r2SCAN, with independent particles gives B2MoNb2 [#127] an imaginary part of the film's refractive index at 193 nm of 2.49, an index of refraction of the film at 193 nm of 1.89 and a film thickness required to reach an optical density of 3 at 193 nm of 42 nm.

full matrix elements in PBEsol, on HSE06's bands gives Li2S4W [#111] a μn computed using full matrix elements of 35 cm²/Vs.

r2SCAN+D4 predicts that Cl2Sc2Si (0001) [#166] has a work function of 4.51 eV.

r²SCAN gives Ge2Os (20-1) [#12] a surface energy per unit area of 1.21 J/m2.

r²SCAN predicts that Tc2Si [Pnma] has a modulus of elasticity in shear of 90 GPa and a Young modulus of 240 GPa.

Boltzmann equation in the hybrid HSE06 predicts that Al2Ca5Sb6 [#55] has an off-diagonal fraction κOD/κL at 300 K from phonon Boltzmann transport at the HSE06 level of 10.84 %, a HSE06 Boltzmann-transport lattice thermal conductivity anisotropy (highest/lowest direction) at 300 K of 2.28, a smallest principal value of the lattice thermal conductivity tensor at 300 K (HSE06) of 1.06 W/(m·K), a HSE06 mean relative line width of the phonon modes at 300 K from the Peierls-Boltzmann equation of 2.01 % and an average lattice thermal conductivity at 300 K from the Boltzmann transport equation (HSE06) of 1.55 W/(m·K). Experimentally, Al2Ca5Sb6 (Pbam) has a thermal conductivity of 1.5 W/(m K) (polycrystal, 305 K, less the electrons' part).

a calculation of effective masses (r2SCAN on HSE06's structure, without spin-orbit coupling) predicts that PbBi2Nb2O9 [I4/mmm] has a DOS effective mass of electrons mde of 1.62 mₑ, a hole DOS mass of 2.43 mₑ, a ⟨mh*⟩ of 0.85 mₑ, a minimum energy separation to the next conduction band for states near the CBM of 0.00 eV, a smallest principal value of the conduction-band effective mass tensor of 0.32 mₑ and a splitting between the spin-up and spin-down conduction band minima of 0.00 eV.

r²SCAN gives CoGa2S4 [I-4] a modulus of elasticity in shear of 31 GPa and a Young modulus of 78 GPa.

r²SCAN predicts that AgCa3Sn3 (110) [#44] has a surface energy per unit area of 0.56 J/m2.

r2SCAN, for the best-conducting or the mean polarisation predicts that Te3Zr2 [#12] (remark: above a zero of ε1 at 1.51 eV that is too damped to count) has a lowest plasmon resonance energy (max-conductivity or avg. polarization) of 17.14 eV.

r²SCAN gives La4N4OZr [#166] (no spin) a modulus of elasticity in shear of 77 GPa and a Young modulus of 197 GPa.

HSE06+D3 gives Cl3RhTe6 [#167] a net magnetization of 0.00 μ_B/atom.

r2SCAN, without spin-orbit coupling, over all directions gives ordered In0.75Ga1.25O3 [#230] a me* of 0.23 mₑ.

anisotropic Eliashberg theory in PBEsol gives C3Mo2Ti2 [#12] an anisotropic Eliashberg Tc of 0.0 K.

HSE06 predicts that Mg2GeSe4 [Pnma] has a computed band gap of 2.41 eV. As measured, it has a band gap of 2.02 eV (orthorhombic, single crystal).

HSE06 gives CLu2N2O2 [#164] a cell volume per atom of 13.2 Å³/atom.